Calculated properties

Compound & Space group & System & Functional & Remark & Result & experiment \\
\hline
cubic LaAlO3 & - & (001)-plane biaxial strain: +1%, cell clamped out of plane & LAK & - & electron effective mass 0.56 m_e & - \\
W2B & I4/mcm & - & DFT (PBE) & - & near-Fermi-level density of states (DOS, window half-width ≈ 0.2 eV) 0.581 states/eV per atom & - \\
BiSbSe3 & R3m & - & PBE+D3(BJ) & - & ΔEf -0.3 eV atom⁻¹ & - \\
CeNi2SiGe & I4mm & - & DFT (PBE) & - & lattice constant a 4.088 Å; c-axis lattice parameter 9.656 Å; mass density 7.372 g cm⁻³; average nearest-neighbour interatomic distance 2.490 Å; shortest bond length from Ni to its first coordination sphere 2.313 Å; maximum distance from Ni to its first-shell neighbors 2.398 Å & - \\
IrIn & Pm-3m & biaxially strained by +2% in the (001) plane & DFT (r2SCAN) & - & near-Fermi-level density of states (DOS, window half-width ≈ 0.2 eV) 0.550 states/eV per atom; mean magnitude of the group velocity on the Fermi surface 3.671 10⁵ m/s & - \\
ScSbTe3 & Immm & - & DFT (PBE) & - & mass density 5.846 g cm⁻³; average nearest-neighbour interatomic distance 2.961 Å; lattice constant a 4.214 Å; lattice constant b 6.238 Å; c-axis lattice parameter 23.75 Å; mean bond length between the Sc site and its 6 nearest neighbours 3.037 Å & - \\
SiGe2N4 & P21/m & - & PET-OMAD-S (machine-learned potential) & - & atomic volume 12 Å^3/atom & - \\
SnReSe4 & P2/m & - & DFT (PBE) & - & near-Fermi-level density of states (DOS, window half-width ≈ 0.2 eV) 0.566 states/eV per atom; spin polarization ratio near the Fermi energy 24.81 %; maximum local spin moment 0.982 μB & - \\
Zr2S3Se & P3m1 & - & DFT (PBEsol) & - & hole conductivity effective mass (directional harmonic mean) 0.284 m_e & - \\
BaAlBO3F2 & P-62c & uniaxial strain ε = -1.5% along [0001] & DFT (PBEsol) & - & atomic volume 12 Å^3/atom & unstrained BaAlBO3F2 (P63/m): volume = 12.12 Å³/atom (diffraction) \\
BaCaCd2Si2 & Pmm2 & - & DFT (PBEsol) & - & ΔEf -0.3 eV atom⁻¹ & - \\
Heusler Co2MnGa & - & - & WC & - & near-Fermi-level density of states (DOS, window half-width ≈ 0.2 eV) 0.533 states/eV per atom; mean magnitude of the group velocity on the Fermi surface 1.952 10⁵ m/s; spin polarization ratio near the Fermi energy 78.23 %; maximum local spin moment 2.590 μB & ordered moment = 3 μB (L21, for Mn) \\
NbMoSSe3 & P3m1 & biaxially strained by +1% in the (0001) plane & rSCAN & - & near-Fermi-level density of states (DOS, window half-width ≈ 0.2 eV) 0.447 states/eV per atom & - \\
Sr2HfGeO6 & Fm-3m & - & DFT (r2SCAN) & - & electron effective mass 0.44 m_e & - \\
Ba2LaNbO6 & Fm-3m & - & DFT (r2SCAN) & - & atomic volume 16 Å^3/atom & Ba2LaNbO6 (C2/m): volume = 15.61 Å³/atom (300 K, diffraction) \\
TiGe2O6 & C2 & - & DFT (PBEsol) & doubtful & average nearest-neighbour interatomic distance 1.754 Å; mean bond length between the Ge site and its 4 nearest neighbours 1.753 Å & - \\
Cd3SnSe3Te & P3m1 & using the Cd3ZnSe3Te cell parameters & DFT (r2SCAN) & - & wavenumber of the lowest-lying optical phonon at the Brillouin zone centre (negative if imaginary) -34.74 cm-1 & - \\
TaWMo2N4 & Pmm2 & - & DFT (r2SCAN) & - & ΔEf -0.6 eV atom⁻¹ & - \\
Sb2Te3 & - & two-dimensional crystal, -3% equibiaxial in-plane strain & DFT (r2SCAN) & - & electron affinity χ 3.6 eV & - \\
Zn2STe & P3m1 & - & MACE-MPA-0 (machine-learned potential) & without LO-TO splitting & highest optical phonon frequency at Γ 259 cm-1 & - \\
Ca2AlTaO6 & P4/mmm & - & DFT (PBE) & - & lattice constant a 3.911 Å; c-axis lattice parameter 7.789 Å; mass density 5.354 g cm⁻³; average nearest-neighbour interatomic distance 2.058 Å & - \\
ScAlO3 & R32 & - & DFT (PBE) & - & mass density 3.852 g cm⁻³; average nearest-neighbour interatomic distance 1.972 Å; lattice constant a 5.111 Å; c-axis lattice parameter 13.71 Å; mean bond length between the Sc site and its 6 nearest neighbours 2.127 Å & ScAlO3 (perovskite, Pnma): density = 4.28 g/cm³ \\
Sn2Si3C5 & P3m1 & - & DFT (PBE) & - & electron effective mass 0.40 m_e & - \\
In3AlO6 & Cm & - & DFT (PBEsol) & - & mean first-shell distance at the In site 2.121 Å & - \\